DFT results

[MACE-MPA-0 (machine-learned potential)] orthorhombic CdO₄SiZn in Imma: shear modulus (Hill average) = 49.41 GPa, Young's modulus (Hill average) = 134.3 GPa
[PBEsol] SrMg2Bi2 in P-3m1, on the lattice of CaMg2Bi2: shear modulus (Hill average) = 26.30 GPa, Young's modulus (Hill average) = 66.49 GPa, elastic constant C11 = 83.64 GPa, elastic constant C12 = 30.72 GPa, elastic constant C13 = 31.01 GPa
[r2SCAN] rutile F₂Ni: shear modulus (Hill average) = 42.80 GPa, Young's modulus (Hill average) = 115.7 GPa, largest spin moment on one atom = 1.739 μB, Poisson's ratio (Hill average) = 0.352, longitudinal speed of sound in a polycrystal = 6.205 km/s; vs measured: shear modulus 45.9 GPa, ordered moment 1.99 μB (rutile, powder, for Ni, neutron diffraction), Poisson's ratio 0.331 (rutile, 300 K, Hill average from single-crystal elastic constants, ultrasonic pulse), longitudinal speed of sound 6.147 km/s (rutile, 300 K, isotropic Hill average from single-crystal elastic constants, ultrasonic pulse)
[PET-MAD-S 1.6 (machine-learned potential)] HfTiN2 in P4/nmm: shear modulus (Hill average) = 138.9 GPa, Young's modulus (Hill average) = 346.4 GPa, elastic constant C11 = 424.9 GPa, elastic constant C12 = 204.3 GPa, elastic constant C13 = 88.42 GPa, elastic constant C33 = 447.1 GPa
[PBE] cubic PbSi in F-43m: shear modulus (Hill average) = 25.17 GPa, Young's modulus (Hill average) = 62.58 GPa, elastic constant C11 = 63.56 GPa, elastic constant C12 = 29.16 GPa, elastic constant C44 = 32.48 GPa
[WC] trigonal AsIn₂P in P3m1: shear modulus (Hill average) = 28.49 GPa, Young's modulus (Hill average) = 74.06 GPa, elastic constant C11 = 104.1 GPa, elastic constant C12 = 45.75 GPa, elastic constant C13 = 34.35 GPa, elastic constant C33 = 117.4 GPa
[PET-OMat-S (machine-learned potential)] hexagonal AgAl₂Cu in P-6m2: shear modulus (Hill average) = 34.40 GPa, Young's modulus (Hill average) = 92.78 GPa, elastic constant C11 = 133.4 GPa, elastic constant C12 = 94.40 GPa, elastic constant C13 = 62.38 GPa, elastic constant C33 = 222.0 GPa
[EAM (force field)] body-centered cubic Ta, under 2 GPa pressure: shear modulus (Hill average) = 68.33 GPa, Young's modulus (Hill average) = 184.1 GPa, elastic constant C11 = 266.1 GPa, elastic constant C12 = 168.6 GPa, elastic constant C44 = 85.67 GPa, Poisson's ratio (Hill average) = 0.347; vs measured: Ta (Im-3m) at ambient pressure: Young's modulus 180 GPa (grade Ta-GS), C11 266.7 GPa (single crystal, 300 K); Ta (bcc, Im-3m) at ambient pressure: shear modulus 69.2 GPa, C44 82 GPa (300 K, adiabatic), Poisson's ratio 0.342 (298 K); Ta (cubic, Im-3m) at ambient pressure: C12 154.46 GPa (single crystal, 298 K)
[MACE-MPA-0 (machine-learned potential)] cubic Co₄MoTi in F-43m: shear modulus (Hill average) = 61.42 GPa, Young's modulus (Hill average) = 164.9 GPa, elastic constant C11 = 243.3 GPa, elastic constant C12 = 140.4 GPa, elastic constant C44 = 69.17 GPa, Poisson's ratio (Hill average) = 0.343
[PBEsol] monoclinic Ce₃O₈Zr in C2/m: shear modulus (Hill average) = 84.35 GPa, Young's modulus (Hill average) = 222.5 GPa, Poisson's ratio (Hill average) = 0.319, longitudinal speed of sound in a polycrystal = 6.703 km/s, transverse speed of sound in a polycrystal = 3.455 km/s
[MACE-MPA-0 (machine-learned potential)] PdNi3Si4 in Pm: shear modulus (Hill average) = 69.69 GPa, Young's modulus (Hill average) = 182.4 GPa, Poisson's ratio (Hill average) = 0.308, longitudinal speed of sound in a polycrystal = 6.259 km/s, transverse speed of sound in a polycrystal = 3.294 km/s, elastic Debye temperature = 469.3 K
[PET-OMat-S (machine-learned potential)] CdGeNBi in P3m1: shear modulus (Hill average) = 11.74 GPa, Young's modulus (Hill average) = 32.49 GPa, elastic constant C11 = 80.25 GPa, elastic constant C12 = 34.58 GPa, elastic constant C13 = 29.68 GPa, elastic constant C33 = 71.88 GPa
[SevenNet-0 (machine-learned potential)] monoclinic C₃Ge₃Si₅Sn in Cm: shear modulus (Hill average) = 36.40 GPa, Young's modulus (Hill average) = 97.24 GPa, Poisson's ratio (Hill average) = 0.336, longitudinal speed of sound in a polycrystal = 5.716 km/s, transverse speed of sound in a polycrystal = 2.843 km/s, elastic Debye temperature = 378.8 K
[LDA] cubic C₃GeSn₄ in P-43m: shear modulus (Hill average) = 59.58 GPa, Young's modulus (Hill average) = 151.0 GPa, elastic constant C11 = 164.6 GPa, elastic constant C12 = 79.59 GPa, elastic constant C44 = 74.69 GPa, Poisson's ratio (Hill average) = 0.267
[MACE-MPA-0 (machine-learned potential)] rhombohedral FePt₃Ti₂ in R-3m: shear modulus (Hill average) = 90.26 GPa, Young's modulus (Hill average) = 235.1 GPa, elastic constant C11 = 353.6 GPa, elastic constant C12 = 135.8 GPa, elastic constant C13 = 120.0 GPa, elastic constant C33 = 326.9 GPa
[EAM (force field)] CuCoNi2 in R-3m: shear modulus (Hill average) = 74.51 GPa, Young's modulus (Hill average) = 193.6 GPa, elastic constant C11 = 287.3 GPa, elastic constant C12 = 111.5 GPa, elastic constant C13 = 86.45 GPa, elastic constant C33 = 302.1 GPa